DD-PBE0 run on gallium mononitride [R3m], -0.8% biaxial strain in the (0001) plane finished: calculated smallest direct gap = 3.300 eV [expt.: unstrained GaN (wurtzite, P63mc): band gap = 3.39 eV (298 K)]
DD-r²SCANH run on ordered Cs1.5Li1.5Bi [R-3m] finished: calculated smallest direct gap = 2.038 eV
HSE run on ZnCd2C3N6 [C2/m], -1% biaxial strain in the (010) plane finished: calculated smallest direct gap = 3.719 eV
r²SCAN run on LiCa2PSe [P4/mmm], -1.5% biaxial strain in the (001) plane finished: calculated smallest direct gap = 1.784 eV
SCAN run on Al2B3P5 [Imm2] finished: calculated smallest direct gap = 0.532 eV
TASK run on Na2YBiTe3Se [Pm], -1% biaxial strain in the (010) plane finished: calculated smallest direct gap = 2.653 eV
GGA-PBEsol run on MgCd3SeTe3 [R3m], +3.6% shear strain between [11-20] and [0001] finished: calculated smallest direct gap = 0.753 eV
HISS run on γ-TeO2 [P212121] finished: calculated smallest direct gap = 5.100 eV [expt.: TeO2 (alpha-TeO2 (paratellurite), P41212): smallest direct gap = 3.79 eV (powder, diffuse reflectance spectroscopy)]
HSE run on Be2Zn3Se4Te [R3m] finished: calculated smallest direct gap = 2.529 eV
PBE0-1/3+SOC run on ordered MgSe0.5Te0.5 [I-42d], -2.4% biaxial strain in the (001) plane finished: calculated smallest direct gap = 4.316 eV
MS0 run on Al2CO [R-3m], at 12 GPa finished: calculated smallest direct gap = 1.567 eV
HISS run on cadmium orthosilicate [I4/mmm], on the lattice of Sr2SiO4 finished: calculated smallest direct gap = 3.755 eV
r²SCAN run on LiTaIrAl [F-43m], +4.5% biaxial strain in the (001) plane finished: calculated smallest direct gap = 1.256 eV
GGA-PBEsol run on KNa2CdH5 [Immm] finished: calculated smallest direct gap = 1.746 eV
HSE run on ScTlGeBr6 [P312] finished: calculated smallest direct gap = 3.756 eV
HSE run on HfRuAl2 [F-43m], on the lattice of TiRuAl2 finished: calculated smallest direct gap = 0.748 eV
rSCAN run on LuTaN2O [Pmc21] finished: calculated smallest direct gap = 2.419 eV
r²SCAN run on InAlPSb [R3m] (remark: doubtful: the gap is so narrow that the bands may be crossed or inverted) finished: calculated smallest direct gap = 0.131 eV
HSE run on Li2SrOsO6 [Fm-3m] finished: calculated smallest direct gap = 1.935 eV
DD-r²SCANH run on RbRhSe2 [R3m] finished: calculated smallest direct gap = 1.785 eV
DD-r²SCANH run on ordered Ba0.5Ca0.5S [R-3m], +0.8% biaxial strain in the (0001) plane finished: calculated smallest direct gap = 4.306 eV
DD-r²SCANH run on Ga2Al3N5 [I4/mmm] finished: calculated smallest direct gap = 4.769 eV [expt.: Al0.6Ga0.4N (alloy, wurtzite, P63mc): band gap = 4.72 eV (film, 295 K, optical transmission)]
GGA-PBEsol run on YAgSe2 [P-421m] finished: calculated smallest direct gap = 0.937 eV
HSE run on zinc aluminum telluride [I-4] finished: calculated smallest direct gap = 2.515 eV
HISS run on CsRbSrSe2O8 [R3m] finished: calculated smallest direct gap = 7.180 eV
HSE run on Rb3TeF [Pm-3m], +3% biaxial strain in the (001) plane, other dimensions held finished: calculated smallest direct gap = 2.684 eV, E(ε) − E(0) = 8.192 meV per atom, average in-plane normal stress (+ tensile, − compressive) = 1.178 GPa
HISS run on SrGaAlTeSe3 [Aem2], on the lattice of SrInAlTeSe3 finished: calculated smallest direct gap = 2.575 eV
r²SCAN run on ordered AlP0.4As0.6 [I-4m2] finished: calculated smallest direct gap = 1.896 eV
HSE run on LaYTa2O8 [P2], +1.2% biaxial strain in the (001) plane finished: calculated smallest direct gap = 5.794 eV
HSE run on Mg2Zn2SnGeO8 [C2/m] finished: calculated smallest direct gap = 4.088 eV
HSE run on Rb2CaMgAs2 [P-4m2] finished: calculated smallest direct gap = 1.884 eV
DD-RSH-CAM run on Ca2ZnO3 [P21/m] finished: calculated smallest direct gap = 6.348 eV